Calculated properties

Q: What does r2SCAN meta-GGA give for ZnSiSbAs (space group Cc)?
A: The enthalpy of formation is -0.13 eV/atom.

Task: estimate the r2SCAN meta-GGA result for GaLiS2 (space group I-42d).
Answer: enthalpy of formation -1.19 eV/atom

Q: What does r2SCAN+rVV10 give for IrRhLi2 (space group Pnma)?
A: The enthalpy of formation is -0.17 eV/atom.

Task: estimate the HSE06 hybrid DFT result for Mg4Li2O5 (space group R-3m).
Answer: enthalpy of formation -2.43 eV/atom

Task: estimate the PBE0 result for NaOH (space group R3m).
Answer: enthalpy of formation -1.33 eV/atom
In experiments on NaOH (Cmcm), the formation enthalpy is -425.8 kJ/mol (powder, 298.15 K, solution calorimetry in water).

Q: What does r2SCAN meta-GGA give for Cu3LiTe2 (space group R-3m)?
A: The enthalpy of formation is -0.29 eV/atom.

Task: estimate the HSE06 hybrid DFT result for AlBN2 (space group Pmc21).
Answer: enthalpy of formation -1.13 eV/atom

Q: What does r2SCAN meta-GGA give for Ga5Pd (space group I4/mcm)?
A: The enthalpy of formation is -0.22 eV/atom.

Q: What does DFT (PBE) give for ZnGa2 (space group P4/mmm)?
A: The enthalpy of formation is 0.04 eV/atom.

Q: What does r2SCAN meta-GGA give for Cu2SmKAs2 (space group P63/mmc)?
A: The enthalpy of formation is -0.79 eV/atom.

Task: estimate the r2SCAN meta-GGA result for delafossite CuAlO2 (space group R-3m).
Answer: enthalpy of formation -2.29 eV/atom

Task: estimate the r2SCAN meta-GGA result for Pd4YLu5 (space group P4/mmm).
Answer: enthalpy of formation -0.73 eV/atom

Q: What does r2SCAN meta-GGA give for AuNaRb (space group Pnma)?
A: The enthalpy of formation is -0.22 eV/atom.

Task: estimate the r2SCAN meta-GGA result for NbGaOCl5 (space group P-1).
Answer: enthalpy of formation -1.66 eV/atom

Task: estimate the r2SCAN meta-GGA result for NaLi2P2 (space group I4/mmm).
Answer: enthalpy of formation -0.59 eV/atom

Task: estimate the r2SCAN+rVV10 result for β-GaCuO2.
Answer: enthalpy of formation -1.37 eV/atom

Task: estimate the r2SCAN+rVV10 result for NiTi2Te4 (space group C2/m).
Answer: enthalpy of formation -0.66 eV/atom

Task: estimate the r2SCAN+rVV10 result for Al2MgS4 (space group C2/m).
Answer: enthalpy of formation -1.36 eV/atom

Q: What does r2SCAN+rVV10 give for K2Na(BF4)3 (space group C2)?
A: The enthalpy of formation is -3.21 eV/atom.

Q: What does r2SCAN+D4 give for TiO5S (space group Cc)?
A: The enthalpy of formation is -2.24 eV/atom.
Experiment gives TiO5S (phase not stated) a formation enthalpy of -1637 kJ/mol (298 K).

Q: What does r2SCAN meta-GGA give for PbCuBa (space group P63/mmc)?
A: The enthalpy of formation is -0.35 eV/atom.

Task: estimate the r2SCAN meta-GGA result for TiP2S7 (space group Fdd2).
Answer: enthalpy of formation -0.63 eV/atom

Q: What does r2SCAN meta-GGA give for AlGdEuO4 (space group I4mm)?
A: The enthalpy of formation is -3.42 eV/atom.

Q: What does r2SCAN meta-GGA give for YC4 (space group Cmcm)?
A: The enthalpy of formation is -0.12 eV/atom.

Q: What does r2SCAN+rVV10 give for Ba3Na2Te2F4 (space group I4/mmm)?
A: The enthalpy of formation is -2.98 eV/atom.

Q: What does r2SCAN+rVV10 give for AgRb2As (space group Cmcm)?
A: The enthalpy of formation is -0.46 eV/atom.

Task: estimate the r2SCAN+rVV10 result for alpha-LiSiON.
Answer: enthalpy of formation -2.08 eV/atom

Q: What does r2SCAN+rVV10 give for PdBr4Cl2 (space group Immm)?
A: The enthalpy of formation is -0.19 eV/atom.

Task: estimate the DFT (PBEsol) result for Ti2HfC (space group Cmmm).
Answer: enthalpy of formation -0.46 eV/atom

Q: What does r2SCAN meta-GGA give for OsO2Cl (space group P4/mmm)?
A: The enthalpy of formation is -0.85 eV/atom.

Task: estimate the r2SCAN meta-GGA result for BeMo2 (space group I4/mcm).
Answer: enthalpy of formation -0.09 eV/atom

Q: What does r2SCAN+rVV10 give for TaScS4 (space group P2)?
A: The enthalpy of formation is -1.53 eV/atom.